Calculated properties

HSEsol run on marcasite-type CrSb₂ finished: average volume per atom = 22.7 Å^3/atom [observed: volume = 22.59 Å³/atom (diffraction)]
G0W0@PBE run on tetragonal BiOI in P4/nmm, on the r2SCAN+rVV10 structure finished: calculated minimum direct band gap = 2.85 eV [observed: smallest direct gap = 1.94 eV (298 K, optical absorption)]
r2SCAN+D3 run on rhombohedral Bi₂Se₃ in R-3m finished: calculated energy gap = 0.65 eV [observed: band gap = 0.27 eV (tetradymite, 298 K)]
vdW-DF3-opt2 run on defect chalcopyrite Ga₂HgSe₄ finished: average volume per atom = 25.8 Å^3/atom
revPBE+D3 run on β-HfB₂O₅ finished: incompressibility = 222 GPa [observed: bulk modulus = 223 GPa (single crystal, synchrotron single-crystal X-ray diffraction in a diamond anvil cell)]
B3LYP run on hexagonal Laves phase Fe₂Ta finished: average volume per atom = 14.3 Å^3/atom
optB88-vdW run on monoclinic MoCeO₄Cl in Pc finished: calculated minimum direct band gap = 0.10 eV
hybrid DFT (HSE06) run on cubic TiBi₁₂O₂₀ in I23, using the r²SCAN-relaxed structure finished: calculated energy gap = 3.53 eV [observed: band gap = 3.1 eV (optical absorption edge)]
HSEsol run on Gd2CuO4 in I4/mmm finished: formation energy from the elements = -2.81 eV/atom
AM05 run on rutile SnO2 in P42/mnm (remark: without LO-TO splitting) finished: top zone-centre optical mode = 729 1/cm [observed: highest zone-centre phonon = 776 cm⁻¹ (rutile, single crystal, B2g, Raman)]
BEEF-vdW run on NbS2Cl2 in C2/m finished: average volume per atom = 23.9 Å^3/atom [observed: volume = 21.90 Å³/atom (diffraction)]
optB86b-vdW run on rhombohedral YbNaS₂ in R-3m finished: average volume per atom = 21.8 Å^3/atom [observed: volume = 21.68 Å³/atom (293 K, diffraction)]